Q: What does PBEsol+D3 give for InTe in C2/m?
A: The average volume per atom is 29 Å³ per atom.
Experimentally, InTe (Fm-3m) has a volume of 29.22 Å³/atom (diffraction).

Q: What does PET-OMat-S (machine-learned potential) give for C15 Ir₂Ca?
A: The average volume per atom is 18 Å³ per atom.

Task: estimate the DFT-PBE result for SnCO₄ in I4̄ (biaxially strained by -2.4% in the (001) plane).
Answer: average volume per atom 13 Å³ per atom

Q: What does PET-OMat-S (machine-learned potential) give for MoW₂O₉ in P4/mmm (at 4 GPa)?
A: The average volume per atom is 14 Å³ per atom.